Simulation summary

[r2SCAN] MoBe15O16 (space group I-42m, No. 121): volume = 7.3 Å³/atom
[r2SCAN] KH3FPO4 (space group P21/c, No. 14): volume = 11.8 Å³/atom; vs lab value: volume 11.53 Å³/atom (292 K, diffraction)
[r2SCAN] K2NaFeO3 (space group Cmce): volume = 16.5 Å³/atom
[r2SCAN+rVV10] GaZnCdAgS4 (space group I-4, No. 82): volume = 21.6 Å³/atom
[r2SCAN] NbRuO4 (space group I41md, No. 109): volume = 11.2 Å³/atom
[r2SCAN+U+rVV10] cubic BaTiO3 (space group Pm-3m): volume = 12.7 Å³/atom; vs lab value: volume 12.86 Å³/atom (diffraction)
[r2SCAN] TiMg4N4 (space group P-1, No. 2): volume = 11.9 Å³/atom
[r2SCAN] VNaTeO6 (space group P-31c, No. 163): volume = 12.7 Å³/atom
[r2SCAN] Hf2Ni3Al5 (space group Fm-3m): volume = 14.8 Å³/atom
[r2SCAN] Hf32O (space group Pm-3m, No. 221), spin-unpolarized: volume = 21.7 Å³/atom
[r2SCAN] MnAl7W12O48 (space group P1): volume = 15.4 Å³/atom
[r2SCAN+rVV10] rock-salt SnTe (space group Fm-3m): volume = 31.9 Å³/atom; vs lab value: volume 31.11 Å³/atom (diffraction)
[r2SCAN] D019 SnV3 (space group P63/mmc, No. 194), spin-unpolarized: volume = 15.4 Å³/atom; vs lab value: SnV3 (P63/mmc): volume 15.99 Å³/atom (diffraction)
[r2SCAN] Ce3O2Se3 (space group I4/mmm, No. 139): volume = 22.7 Å³/atom
[r2SCANh] Bi8Y7PbSr16O48 (space group P-1, No. 2): volume = 14.8 Å³/atom
[r2SCAN] Ni5Fe7 (space group P4/mmm, No. 123): volume = 11.3 Å³/atom
[r2SCAN+rVV10] rock-salt LaN: volume = 18.5 Å³/atom; vs lab value: volume 18.30 Å³/atom (diffraction)
[r2SCAN] In2CuAsTe2 (space group I-4m2, No. 119): volume = 29.7 Å³/atom
[r2SCAN+rVV10] Nb5Si2As (space group I4/mcm, No. 140): volume = 16.1 Å³/atom
[r2SCAN+rVV10] HoAuS2 (space group P3m1): volume = 22.2 Å³/atom
[r2SCAN] SrGeSe2 (space group Pmc21, No. 26): volume = 26.4 Å³/atom
[r2SCAN+U] Co2CuLi2O6 (space group C2/m, No. 12): volume = 9.0 Å³/atom
[r2SCANh] Nb8GaY7O32 (space group P1, No. 1): volume = 12.1 Å³/atom
[PBEsol] α-Ti (space group P63/mmc): volume = 16.7 Å³/atom; vs lab value: volume 17.66 Å³/atom (diffraction)